Formula, Symmetry, Case, Functional, Remark, Result, expt.
AsInSb2Se2Te4, Imm2, -, LAK, -, density of states within about 0.4 eV of the Fermi level 0.499 states/eV per atom, -
S4SeZn5, Cm, "Ga_Zn (site 3 of 5), substituted fraction x = 1/15", DFT (PBE), "doubtful: the moment doesn't fit the electron count, so bands are partly filled on this k-mesh", net spin moment of the cell 0.875 μB; largest spin moment on one atom 0.195 μB, -
RhZr2(101) slab, I4/mcm, 8.4 Å thick layer, DFT (PBEsol), -, density of states within about 0.2 eV of the Fermi level 1.240 states/eV per atom, -
AlGa4N5(100) slab, I-4, 3.5 Å thick layer, PET-MAD-S 1.6 (machine-learned potential), -, surface energy 3.11 J/m², -
aluminium arsenide, -, "(110)-oriented film, ~10 Å thick, outermost As replaced by P", DFT (PBE), -, ionization potential 5.42 eV, -
Sn2SiGeO8, Imm2, -, TPSS, doubtful: it includes the strain energy of another functional's geometry, energy of mixing from SnGeO4 and SnSiO4 in the I41md structure 2.717 meV/atom, -
Bi4SeTe5, Pm, "two-dimensional (2D) nanosheet, number of layers: 2", PBE+D3, doubtful, electron affinity 4.68 eV, -
titanium trisulphide, P2_1/m, "neutral V_Ti, Ti-rich limit, 32-atom supercell", DFT-LDA, doubtful: it includes the strain energy of another functional's geometry, defect formation energy 6.98 eV, -
anatase-type zirconium oxide, I4_1/amd, -, rigid-ion Morse (force field), -, volume 14.2 Å³ per atom, ZrO2 (P21/c): volume 11.88 Å³/atom (diffraction)
CdSnPAs, R3m, "(11-20) surface, 8.5 Å film", DFT (PBEsol), -, electron affinity 4.54 eV, -
LaO8ScTa2, Cm, "neutral V_O (site 6 of 8), periodic cell with 24 atoms", r2SCANh, -, calculated widest gap near the Fermi level 2.957 eV; calculated gap between filled and empty levels 1.461 eV, -
Ru, Fm-3m, "(001) surface, 13.1 Å film", PET-OMAD-S (machine-learned potential), -, surface energy 3.28 J/m², -
As2CaCd2(11-20) slab, P-3m1, 6.7 Å thick layer, PBE0@PBE, -, electron affinity 3.71 eV, -
Tl3VSeS3, R3m, -, DFT (PBEsol), doubtful, mean electron mass 1.16 electron masses, -
CO2Ti2, I-4m2, "two-dimensional (2D) nanosheet, number of layers: 2", DFT-LDA, -, ionization potential 7.02 eV, -
NiPdSi4, R-3m, "neutral C_i, pure-element reservoirs, 24-atom supercell", r2SCAN meta-GGA, doubtful: it includes the strain energy of another functional's geometry, defect formation energy 2.55 eV, -
Al2InGa3Sb6, Cm, "(010) surface, 6.6 Å film", r2SCAN meta-GGA, -, calculated smallest direct gap 0.612 eV, -
Ge2N4Si, Cc, "neutral V_N (site 3 of 4), periodic cell with 28 atoms", DFT (PBE), -, net spin moment of the cell 0.993 μB; largest spin moment on one atom 0.147 μB, -
STe8(100) slab, C2, 14.7 Å thick layer, DFT (PBE), -, calculated smallest direct gap 0.526 eV, -
GeSi, Pmma, "P_Si, substituted fraction x = 1/16", DFT (PBEsol), -, substitution energy 0.38 eV, -
Cd2HgMgTe4, Amm2, -, DFT (PBE), -, lattice constant a 4.673 Å; lattice constant b 9.320 Å; lattice constant c 13.20 Å; density 5.548 g/cm³; mean distance to the nearest neighbour 2.847 Å; mean distance from Hg to its 4 nearest neighbours 2.873 Å, -
GeSi11, C2, "neutral H_i, Si-rich limit, 36-atom supercell", r2SCAN meta-GGA, doubtful: it includes the strain energy of another functional's geometry, defect formation energy 1.59 eV, -
Bi2FeSe4, R-3m, "two-dimensional (2D) nanosheet, thickness 1 layer", rev-vdW-DF2, -, density of states within about 0.2 eV of the Fermi level 0.525 states/eV per atom; spin polarisation near the Fermi level -96.35 %; largest spin moment on one atom 3.275 μB, -
CdMgO3Zn, Cm, -, r2SCAN meta-GGA, doubtful, hole mass (harmonic mean over directions) 0.774 m_e, -
Cu3Pt(111) slab, Pm-3m, 4.2 Å thick layer, DFT (PBEsol), "doubtful: the k-mesh, or the interpolation on it, may be too coarse", work function 5.17 eV, -
Hg2SeTe(11-20) slab, R3m, 4.6 Å thick layer, r2SCAN meta-GGA, -, mean distance to the nearest neighbour 2.650 Å; distance between the film's outermost nuclei 2.975 Å; shortest distance between two atoms 2.597 Å, -
B31 nickel monosilicide(110) slab, -, 8.4 Å thick layer, vdW-DF2, doubtful: it includes the strain energy of another functional's geometry, surface energy 1.72 J/m², -
In2GaN2As, C2, "Se substituting for N (next to 2 Ga and 2 In), 1 in 10", SevenNet-0 (machine-learned potential), -, substitution energy -1.05 eV, -
AlGa3N4, P-43m, "neutral Al_Ga, pure-element reservoirs, 32-atom supercell", AM05, doubtful: it includes the strain energy of another functional's geometry, defect formation energy -1.64 eV, -
Ge4Pb3Sn, Amm2, -, DFT (PBE), -, volume 32.6 Å³ per atom, -
CNbTa, P3m1, -, r2SCAN meta-GGA, -, density of states within about 0.2 eV of the Fermi level 0.245 states/eV per atom; mean Fermi velocity 3.684 10⁵ m/s, -
Sc2SeTe2, -, "neutral Se_Te (6-fold site) in a sheet, periodic cell with 35 atoms", DFT (PBEsol), -, calculated widest gap near the Fermi level 0.584 eV; calculated gap between filled and empty levels 0.584 eV, -